Computed values

Q: What does PBEsol give for ordered Si<sub>0.25</sub>Ge<sub>0.75</sub> (P3m1, no. 156) (under biaxial strain of +0.75% in the (0001) plane)?
A: The strain energy is 1.356 meV per atom and the mean in-plane normal stress in the tension-positive convention is 1.341 GPa.

Task: estimate the PBE result for ordered W<sub>0.75</sub>Mo<sub>0.25</sub>O<sub>3</sub> (P4, no. 75).
Answer: formation energy per atom -2.10 eV/atom

Experiment gives unstrained GaS (hexagonal layered, P63/mmc) a smallest direct gap of 3.1 eV.
Q: What does PBE+D3(BJ) give for beta-GaS (under biaxial strain of +1% in the (0001) plane)?
A: The calculated direct band gap is 1.354 eV.

Q: What does MACE-MPA-0 (machine-learned potential) give for CsInClBr (P4mm, no. 99)?
A: The mean atomic volume is 35.5 Å^3/atom.

Q: What does PET-OMat-S (machine-learned potential) give for RuCoNi<sub>2</sub>Si<sub>8</sub> (P4mm, no. 99)?
A: The K<sub>0</sub> is 151 GPa.

Task: estimate the HSE06 result for an isolated sheet of InSe (under an in-plane biaxial strain of -0.5%).
Answer: ionisation energy 6.48 eV

Q: What does PBEsol give for ordered Ga<sub>0.75</sub>Al<sub>0.25</sub>N (Pm, no. 6)?
A: The shortest center-to-vertex distance in the Ga coordination polyhedron is 1.935 Å and the longest Ga–X distance (X = first-shell neighbor) is 1.961 Å.

Q: What does rev-vdW-DF2 give for SnPb<sub>4</sub>SSe<sub>4</sub> (I4mm, no. 107) (-1% strain applied along the [100] axis)?
A: The strain energy is 0.425 meV per atom and the uniaxial stress (tension positive) is -0.465 GPa.

Task: estimate the PBEsol result for InGaSb2 (Cm) (P1 order).
Answer: formation energy per atom -0.08 eV/atom

Q: What does PBEsol give for CdHg<sub>3</sub>Se<sub>2</sub>Te<sub>2</sub> (Pm, no. 6)?
A: The volumetric mass density is 7.402 g/cm³, the mean NN distance is 2.696 Å, the a is 7.738 Å, the b is 4.477 Å, the c-axis length is 7.741 Å and the interaxial angle β in the conventional cell is 109.4 deg.

Task: estimate the AM05 result for a sheet of NbWS4 (+2.4% biaxial strain in its plane).
Answer: mean density of states in a window of roughly ±0.2 eV centred on E<sub>F</sub> 0.414 states/eV per atom, strain energy 16.48 meV per atom and avg. in-plane σ<sub>2D</sub> (tension > 0) 3.515 N/m

Task: estimate the PBEsol result for B<sub>3</sub>Sb<sub>2</sub>As (Imm2, no. 44) (+1.5% biaxial strain in (001), no Poisson relaxation).
Answer: lowest optical-branch frequency at the BZ center (negative for an imaginary mode) 122.8 1/cm

Task: estimate the PET-MAD-S 1.6 (machine-learned potential) result for GaBSb<sub>2</sub> (P3m1, no. 156).
Answer: formation energy per atom 0.21 eV/atom

Q: What does PBE give for V2RuCoSi2 (Pmn21) (+1.2% shear strain between [010] and [001])?
A: The calculated bandgap is 0.00 eV.

Q: What does r2SCAN give for In<sub>2</sub>Ga<sub>8</sub>As<sub>5</sub>Sb<sub>5</sub> (Cm, no. 8) (remark: doubtful: it includes the strain energy of another functional's geometry)?
A: The formation energy per atom is -0.30 eV/atom.

Task: estimate the PBE+U result for Mn<sub>2</sub>Sn<sub>4</sub>O<sub>9</sub>F<sub>2</sub> (C2/m, no. 12).
Answer: formation energy per atom -2.04 eV/atom

Task: estimate the vdW-DF-cx result for SrPbO<sub>3</sub> (Imma, no. 74) (remark: doubtful).
Answer: hole conductivity effective mass (directional harmonic mean) 1.259 m0

When Si3N4 (P63/m) is measured, the highest zone-centre phonon is 1047 cm⁻¹ (Raman).
Task: estimate the PBEsol result for beta-Si3N4 (P63/m) (remark: without LO-TO splitting).
Answer: ω<sub>max</sub>(Γ) 1041 1/cm

When SiO2 (α-tridymite) is measured, the density is 2.27 g/cm³ (298 K).
Task: estimate the PBEsol result for SiO<sub>2</sub> (Ima2, no. 46).
Answer: a 9.830 Å, b 8.638 Å, c-axis length 5.147 Å, volumetric mass density 1.826 g/cm³, mean NN distance 1.615 Å and shortest center-to-vertex distance in the O coordination polyhedron 1.609 Å

Q: What does rev-vdW-DF2 give for GeBi<sub>2</sub>Sb<sub>2</sub>Te<sub>7</sub> (P3m1, no. 156) (under biaxial strain of +1.5% in the (0001) plane)?
A: The a is 4.411 Å, the c-axis length is 23.44 Å, the volumetric mass density is 6.841 g/cm³, the mean NN distance is 3.071 Å, the shortest center-to-vertex distance in the Bi coordination polyhedron is 3.088 Å and the longest Bi–X distance (X = first-shell neighbor) is 3.281 Å.

Task: estimate the PBE result for KNaCoF<sub>4</sub> (Fmm2, no. 42).
Answer: largest single-site spin moment (m<sub>max</sub>) 2.591 Bohr magnetons

Q: What does PBEsol give for AgCu<sub>2</sub>Co (P-6m2, no. 187)?
A: The formation energy per atom is 0.22 eV/atom.

Q: What does PBE give for Hf<sub>3</sub>NbO<sub>8</sub> (Amm2, no. 38) (under biaxial strain of +0.75% in the (001) plane) (remark: doubtful)?
A: The mean density of states in a window of roughly ±0.4 eV centred on E<sub>F</sub> is 0.300 states/eV per atom.

Q: What does r2SCAN give for chalcopyrite AgAlSe2 (I-42d) (on the lattice of AgGaSe2) (remark: without LO-TO splitting)?
A: The ω<sub>max</sub>(Γ) is 356 1/cm.